Simulation summary

compound, space group, functional, mean atomic volume [Å³/atom], experiment
CsPt5Ga8, P4/mbm, r²SCAN, 20.5, -
K2Ti3O7, P21/m, r²SCAN, 13.3, -
chalcopyrite CuAlTe2, -, r²SCAN+rVV10, 27.0, -
MoSi2O7, Cm, r²SCAN+U, 15.6, -
CsAc2CuTeSe3, Cmcm, r²SCAN+rVV10, 33.9, -
CsZr8W60Bi8, Cmmm, r²SCAN+rVV10, 18.9, -
Pd2Cd3, P2/m, r²SCAN+rVV10, 17.4, -
Cs2BaSiO4, C2/m, r²SCAN, 20.7, -
Sc2BiO, P4/nmm, r²SCAN, 18.7, -
Hf9Ta7N24, C2, r²SCAN, 12.2, -
Ni5InTe2, I4/mmm, r²SCAN, 17.7, -
Ni4B3, P21/c, r²SCAN, 8.3, Ni4B3 (C2/c): volume = 8.52 Å³/atom (diffraction)
CrGa4, Im-3m, r²SCAN, 17.6, -
Ta5B2C4, P63/mmc, r²SCAN, 10.6, -
NbMo3O11, R3m, r²SCAN, 15.5, -
Y15Ge32, P321, r²SCAN, 21.9, -